Compound, Space group, Case, Method, Remark, Result, measured
LiAcSbH, P3m1, -, DFT-PBEsol, doubtful, ε∞ (isotropic average) 12.16; mean long-wavelength refractive index 3.488, -
KRb3Br4F4, Amm2, -, DFT-r2SCAN, -, ε∞ (isotropic average) 2.681; mean long-wavelength refractive index 1.637, -
CaHSCl, P63mc, -, DFT-PBEsol, -, ε∞ (isotropic average) 3.030; mean long-wavelength refractive index 1.741; optical birefringence (extraordinary minus ordinary) -0.108, -
Na2TlNbO4, I-42m, -, DFT-PBEsol, -, ε∞ (isotropic average) 3.923; mean long-wavelength refractive index 1.981; optical birefringence (extraordinary minus ordinary) -0.014; min. optical phonon freq. at Γ (imag. as negative) -28.25 cm-1, -
AlInGa2P3As, Cm, -, DFT-PBEsol, doubtful, ε∞ (isotropic average) 10.78; mean long-wavelength refractive index 3.283, -
Zn5S3SeTe, Imm2, -, DFT-PBEsol, doubtful, ε∞ (isotropic average) 7.055; mean long-wavelength refractive index 2.656, -
Cs3NbSe3Te, R3m, -, DFT-PBEsol, -, ε∞ (isotropic average) 4.627; mean long-wavelength refractive index 2.151; optical birefringence (extraordinary minus ordinary) 0.004, -
HgTl2SnI4, C2/m, -, DFT-PBEsol, doubtful, ε∞ (isotropic average) 8.429; mean long-wavelength refractive index 2.903, -
FrAgCu2TeSe, Cm, 1/1 SL, r2SCAN+D3(BJ)-ATM, -, ε∞ (isotropic average) 5.212; mean long-wavelength refractive index 2.283, -
MgGa4P4S, R3m, -, DFT-PBEsol, doubtful, ε∞ (isotropic average) 9.218; mean long-wavelength refractive index 3.036, -
La4Se3SCl4, Pm, (001)-plane biaxial strain: -1.2%, r2SCAN+D3(BJ), -, ε∞ (isotropic average) 6.193; mean long-wavelength refractive index 2.489, -
CsNaSeF6, P312, "+2% biaxial strain in the (0001) plane, other dimensions held", r2SCAN+D3(BJ)-ATM, -, ε∞ (isotropic average) 2.041; mean long-wavelength refractive index 1.429; optical birefringence (extraordinary minus ordinary) -0.008, -
AlNbO4, P2/c, -, DFT-PBEsol, -, ε∞ (isotropic average) 5.051; mean long-wavelength refractive index 2.247, -
KTlO2, P-3m1, -, DFT-PBEsol, doubtful, ε∞ (isotropic average) 4.888; average lattice thermal conductivity at room temperature 6.071 W m⁻¹ K⁻¹; in-plane (⊥ c) lattice thermal conductivity at room temperature 6.315 W m⁻¹ K⁻¹; c-axis phonon thermal conductivity κph at room temperature 5.583 W m⁻¹ K⁻¹; isotropic average of the lattice thermal conductivity tensor at room temperature in the absence of isotopic disorder 6.088 W m⁻¹ K⁻¹; mean long-wavelength refractive index 2.211, -
SrSnO3, Imma, -, DFT-r2SCAN, -, ε∞ (isotropic average) 3.967; mean long-wavelength refractive index 1.992, -
Mg4SnGeO8, F-43m, -, DFT (LDA), -, ε∞ (isotropic average) 3.523; mean long-wavelength refractive index 1.877; optical birefringence (extraordinary minus ordinary) 0.000, -
K2LiScI5Br, Cm, -, DFT-PBEsol, -, ε∞ (isotropic average) 4.328; mean long-wavelength refractive index 2.080, -
KTl2Br3, Immm, -, DFT-r2SCAN, -, ε∞ (isotropic average) 3.738; mean long-wavelength refractive index 1.933, -
KBe2BO3F2, R32, (10-10)-plane biaxial strain: -1.5%, r2SCAN+D3(BJ), -, ε∞ (isotropic average) 2.167; mean long-wavelength refractive index 1.472, "unstrained KBe2BO3F2 (R32): refractive index 1.492 (at 400 nm, in the basal plane)"
CsKNb2O6, R3m, -, r2SCAN+D3(BJ)-ATM, -, ε∞ (isotropic average) 4.659; mean long-wavelength refractive index 2.159; optical birefringence (extraordinary minus ordinary) -0.150, -
CaAl2B2O7, R32, pressurized to 2 GPa, DFT (LDA), -, ε∞ (isotropic average) 2.535; mean long-wavelength refractive index 1.592; optical birefringence (extraordinary minus ordinary) -0.077, -
Tl2ZrCl4IBr, Cm, "(001) biaxial strain, ε∥ = +4.5%, ε⊥ = 0", DFT-PBEsol, -, ε∞ (isotropic average) 4.126; mean long-wavelength refractive index 2.031, -
CdZn7S5Se3, P3m1, -, DFT-PBEsol, doubtful, ε∞ (isotropic average) 6.617; mean long-wavelength refractive index 2.572, -
ordered Mg0.4Cd0.6Se, I-4m2, (001)-plane biaxial strain: +0.5%, DFT-PBEsol, doubtful, ε∞ (isotropic average) 6.293; mean long-wavelength refractive index 2.509, -